Calculated properties

hexagonal Ca3PdAl3Ge2 in P-62m, hexagonal; r2SCAN; atomic volume: 20.4 Å³ per atom
Sc2SbTe in R-3m; PBEsol; atomic volume: 24.5 Å³ per atom
tetragonal Ho2PdZn in P4/mmm, tetragonal; PBEsol; atomic volume: 21.2 Å³ per atom
La4AlSbSeS in P-1; r2SCAN; atomic volume: 30.7 Å³ per atom
orthorhombic Sc5Sb4S in Immm, orthorhombic; MACE-MPA-0 (machine-learned potential); atomic volume: 24.1 Å³ per atom
M-YTaO4; SOGGA11; atomic volume: 12.7 Å³ per atom; vs experimental value: YTaO4 (P2/c): volume = 12.21 Å³/atom (diffraction)
orthorhombic W2AlGe3 in Amm2, orthorhombic; r2SCAN+SOC; atomic volume: 15.0 Å³ per atom
CsBrClF in P63mc; PBEsol; atomic volume: 37.6 Å³ per atom
monoclinic TaNb3Se3S3 in Pm, monoclinic; PET-OMat-S (machine-learned potential); atomic volume: 19.6 Å³ per atom
cubic Cs2InCrI6 in Fm-3m, cubic; HSE06 (remark: not the ground state); atomic volume: 44.2 Å³ per atom
rhombohedral CsCrSe2 in R3m, rhombohedral; r2SCAN+rVV10; atomic volume: 25.9 Å³ per atom
tetragonal Co8Fe4Si3Ge in P4/mmm, tetragonal; PBEsol; atomic volume: 10.8 Å³ per atom
MoVS4 in C2/m; rev-vdW-DF2; atomic volume: 17.3 Å³ per atom
tetragonal YZnNiGe2 in I-4m2, tetragonal; PBEsol; atomic volume: 16.4 Å³ per atom
Ir4As4Te3Se in R3; HSE06; atomic volume: 19.0 Å³ per atom
monoclinic Fe4ZnGa in C2/m, monoclinic; PET-OMat-S (machine-learned potential); atomic volume: 12.3 Å³ per atom
tetragonal RuNi8 in I4/mmm, tetragonal; r2SCAN; atomic volume: 11.0 Å³ per atom
alpha-PbO2-type MgF2; r2SCAN; atomic volume: 10.6 Å³ per atom; vs experimental value: MgF2 (P42/mnm): volume = 10.87 Å³/atom (diffraction)
orthorhombic Pd2Cu3Ga8 in Cmmm, orthorhombic; r2SCAN; atomic volume: 15.7 Å³ per atom
tetragonal KHI2 in I4/mcm, tetragonal; PBEsol0; atomic volume: 33.6 Å³ per atom
NiAs-type AlP; PBEsol; atomic volume: 15.9 Å³ per atom
Bi2SbTe4 in Imma; PBEsol; atomic volume: 34.1 Å³ per atom
CdSn5TeS5 in Cm; SevenNet-l3i5 (machine-learned potential); atomic volume: 26.3 Å³ per atom
orthorhombic MgZnS2 in Pnma, orthorhombic; PET-OMat-S (machine-learned potential); atomic volume: 20.5 Å³ per atom
cubic Rb2CoF6 in Fm-3m, cubic; CHGNet 0.3.0 (machine-learned potential); atomic volume: 17.7 Å³ per atom; vs experimental value: volume = 16.82 Å³/atom (diffraction)
CoAg2Cu in R3m; PBEsol; atomic volume: 13.9 Å³ per atom
rhombohedral InGaSSe2 in R3m, rhombohedral; vdW-DF2; atomic volume: 27.9 Å³ per atom
monoclinic W2Mo3S5Se5 in Cm, monoclinic; rVV10; atomic volume: 20.0 Å³ per atom
CaTi2N3 in Immm; PET-MAD-S 1.6 (machine-learned potential); atomic volume: 11.8 Å³ per atom
Pb2STe in C2/m; PBEsol (remark: doubtful: it relaxed to a cell whose proportions differ from the given one's by over 8%); atomic volume: 29.3 Å³ per atom
monoclinic PbN3Br in P21/m, monoclinic; r2SCAN; atomic volume: 18.3 Å³ per atom
orthorhombic Ga5N3Se3 in Pmm2, orthorhombic; PBEsol; atomic volume: 16.0 Å³ per atom